Formula; Symmetry; System; Functional; Remark; Calculated band-gap energy [eV]; experiment
Pt5Pd2Zn; I4/mmm; -; PBEsol; -; 0.00; -
BaAs; P-6m2; fixed BaSb cell; WC; -; 0.00; -
MnGeSe4; C2/m; (001)-layered antiferromagnetic order; HSE06; -; 0.00; -
GeMoSe3Te; Pm; fixed SnMoSe3Te cell; HSE06; -; 0.00; -
GaBAl3O8; Cm; -; LAK; -; 0.00; -
BaSr2CaS4; Cmmm; -3% biaxial strain in the (001) plane; PBE0; doubtful: the step to a band edge, which was taken from another method's bands, may not hold here; 3.81; -
FeCoPtNi5; Pmm2; -; HSE06; -; 0.00; -
WReTe4; Cmm2; -; LDA; -; 0.00; -
CoIn8; P-62m; +1.5% biaxial strain in the (0001) plane; LDA; -; 0.00; -
PdAu6Sn; I4/mmm; -; HISS+SOC; -; 0.00; -
TlHBr2; I4/mcm; -; PBEsol; -; 2.05; -
YInIr2O7; Imma; -; r2SCAN; -; 0.00; -
hexagonal lithium peroxide; -; -4.5% (10-10) biaxial strain, out-of-plane dimension fixed; HSE06; -; 4.88; unstrained LiO (P63/mmc): optical gap 3.0 eV (powder, 295 K, UV/Vis diffuse reflectance)
ordered ZrSe1.5Te0.5; C2/m; +1.5% uniaxial deformation along [010]; HSE06+D3; -; 0.56; -
Mg2CuAlTe4; I-42m; -; DD-r²SCANH; -; 2.73; -
Pd2As; Cmc21; -3.6% biaxial strain in the (001) plane; r²SCAN+rVV10; -; 0.00; unstrained Pd2As (phase not stated): band gap 0 eV (a metal, no gap)
ordered Al0.25In0.75Br3; C2; -; sX-LDA; -; 3.51; -
MgGaB4; P6/mmm; -; WC; -; 0.00; -
Li2GeF6; R3; -; HSE06; -; 9.04; -
LaGaH4F2; I4/mmm; on the lattice of LuGaH4F2; B3PW91; -; 2.66; -
SiP; P-3m1; -; BEEF-vdW; -; 1.18; SiP (Cmc21): band gap 1.71 eV
PbHfO3 (lead hafnate); R3c; -; WC; -; 2.85; PbHfO3 (perovskite, Pbam): band gap 3.4 eV (optical measurement)
Lu4Co2Sn5; C2/m; -; HSE06; -; 0.00; -
LiAlO2 (lithium aluminate); Aem2; -; HSE06; -; 5.25; -